| Crystal | Symmetry | System | Theory | Volume per atom [Å3/atom] | measured |
|---|---|---|---|---|---|
| AuNbF6 | No. 225 | - | SCAN+rVV10 | 20.6 | - |
| PbHg2MgTe4 | No. 82 | - | hybrid DFT (HSE06) | 37.9 | - |
| ZrNi2Si2 | No. 139 | -0.75% uniaxial deformation along [001] | hybrid DFT (HSE06) | 13.5 | unstrained ZrNi2Si2 (I4/mmm): volume = 13.61 Å³/atom (diffraction) |
| Sn2Sb2Se5 | No. 8 | - | B3LYP | 33.6 | - |
| TiIrAgGa | No. 216 | - | WC | 15.1 | - |
| In3Sn2GeSb3 | R3 | - | vdW-DF3-opt1 | 27.7 | - |
| AuBiS2 | No. 166 | under biaxial strain of -0.75% in the (0001) plane | DFT (r2SCAN) | 28.3 | - |
| PdAuNiSn2 | No. 156 | under biaxial strain of +0.5% in the (10-10) plane | DFT (PBEsol) | 18.1 | - |